Computed values

r2SCAN+rVV10 gives Tl₂YGaBr₆ (thallium yttrium gallium bromide) (No. 146) a volume of 34 Å³ per atom.
DFT (r2SCAN) predicts that the Sr-Rh-Sn compound Sr₂Rh₄Sn₃ (No. 64) has a volume of 21 Å³ per atom.
DFT (r2SCAN) gives the Ni-Ir-Ga compound NiIr₃Ga₄ (No. 139) a volume of 14 Å³ per atom.
DFT (r2SCAN) predicts that Cs₂HgPdF₆ (cesium mercury palladium fluoride) (No. 139) has a volume of 19 Å³ per atom.
r2SCAN+rVV10 predicts that La₆PtSe₂S₃ (No. 12) has a volume of 27 Å³ per atom.
DFT (r2SCAN) predicts that CaCu2Zn2 (I4/mmm) has a volume of 17 Å³ per atom.
r2SCAN+rVV10 gives C₁₀H₁₀Cl₃MnN₂O (No. 2) a volume of 11 Å³ per atom.
DFT (r2SCAN) predicts that MnAu8Al2 (P-1) has a volume of 17 Å³ per atom.
DFT (r2SCAN) predicts that Ti₂WSi₆ (titanium tungsten silicide) (No. 21) has a volume of 14 Å³ per atom.
DFT (r2SCAN) predicts that the Sc-Ni-Ag compound Sc₃Ni₂Ag₃ (No. 189) has a volume of 17 Å³ per atom.
DFT (r2SCAN) gives ScTaB₃ (scandium tantalum boride) (No. 63) a volume of 10 Å³ per atom.
DFT (r2SCAN) gives the Mg-Ti-Pd compound MgTi₂Pd₃ (No. 123) a volume of 16 Å³ per atom.
DFT (r2SCAN) gives the Sc-Rh compound ScRh₂ (No. 227) a volume of 16 Å³ per atom.
r2SCAN+U gives Li2FeSnO4 (C2/c) a volume of 10 Å³ per atom.
DFT (r2SCAN) predicts that Au₆GaGe (gold gallium germanide) (No. 2) has a volume of 18 Å³ per atom.
DFT (r2SCAN) predicts that the Pd-Pt-Sn compound PdPt₂Sn₆ (No. 164) has a volume of 23 Å³ per atom.
DFT (r2SCAN) gives Mg₄Au₃As (magnesium gold arsenide) (No. 166) a volume of 18 Å³ per atom.
r2SCAN+rVV10 gives C₁₇H₁₂BrFN₂O₂ (No. 2) a volume of 10 Å³ per atom.
DFT (r2SCAN) gives DyMo2SbO9 (C2/c) a volume of 16 Å³ per atom.
r2SCAN+rVV10 gives SiBr₃ (hexabromodisilane) (No. 12) a volume of 33 Å³ per atom. Experiment gives it a volume of 33.76 Å³/atom (173 K, diffraction).
r2SCAN+rVV10 gives UOIBr₂ (No. 12) a volume of 30 Å³ per atom.
DFT (r2SCAN) gives the La-Ni-In compound LaNi₃In₆ (No. 59) a volume of 20 Å³ per atom. Measurements on it find a volume of 20.12 Å³/atom (diffraction).
r2SCAN+rVV10 gives the Rb-Pt-Bi compound RbPtBi (No. 12) a volume of 32 Å³ per atom.
r2SCAN+rVV10 predicts that TlSrPuCl6 (P-31c) has a volume of 33 Å³ per atom.